According to r²SCAN, Ba$_5$SrAuScHf$_2$Ti$_2$O$_{18}$ (I$\bar{4}$m2, No. 119) has a volume of 14 Å³ per atom.
At the r²SCAN+rVV10 level, AlGeBi (P2/m) shows a volume of 26 Å³ per atom.
According to r²SCAN, W$_9$C (Pmmn, No. 59) has a volume of 15 Å³ per atom.
According to r²SCAN+rVV10, CsZr$_2$F$_9$ (I$\bar{4}$2m, No. 121) has a volume of 18 Å³ per atom.
According to r²SCAN+rVV10, InSn$_3$Sb (Imma, No. 74) has a volume of 27 Å³ per atom.
At the r²SCAN+U level, ZnNiO2 (C2/m) shows a volume of 9 Å³ per atom.
At the r²SCAN+rVV10 level, iron ditelluride (C2/m, No. 12) shows a volume of 25 Å³ per atom. Experimentally, FeTe2 (Pnnm) has a volume of 21.44 Å³/atom (diffraction).
According to r²SCAN+U, Mg$_{12}$Cd$_2$Zn$_4$Ni$_3$O$_{21}$ (P$\bar{3}$m1, No. 164) has a volume of 10 Å³ per atom.